GGA-PBEsol run on ordered Hf0.5Zr0.5O2 in P21/c, monoclinic finished: theoretical band gap = 3.67 eV
PW91 run on WC-type ZrS in P-6m2, (11-20) surface, 5.2 Å film finished: theoretical band gap = 0.00 eV; vs observed: bulk ZrS (NaCl type, Fm-3m): band gap 0 eV (a metal, no gap)
PBE0@PBE run on HfBaTe3 in Pnma, orthorhombic, (100) facet, 4.0 Å film finished: theoretical band gap = 1.90 eV
rev-vdW-DF2 run on Ge2PBr in Pmn21, sheet, 1 layer finished: theoretical band gap = 1.22 eV
DFT-LDA run on AgMg in R-3m, rhombohedral, (10-10) facet, 6.0 Å film finished: theoretical band gap = 0.00 eV; vs observed: bulk AgMg (Pm-3m): band gap 0 eV (metallic, no gap)
HSE06@PBE run on cubic aluminum arsenide, (110) facet, 6.0 Å film finished: theoretical band gap = 0.88 eV; vs observed: bulk AlAs (F-43m): band gap 2.16 eV
GGA-PBEsol run on ilmenite-type lithium tantalate, (0001) facet, 4.8 Å film finished: theoretical band gap = 4.38 eV; vs observed: bulk LiTaO3 (R3c): band gap 4.7 eV
HSE06@PBE run on rock-salt zinc oxide finished: theoretical band gap = 2.73 eV; vs observed: ZnO (hexagonal): band gap 3.2 eV (300 K, direct)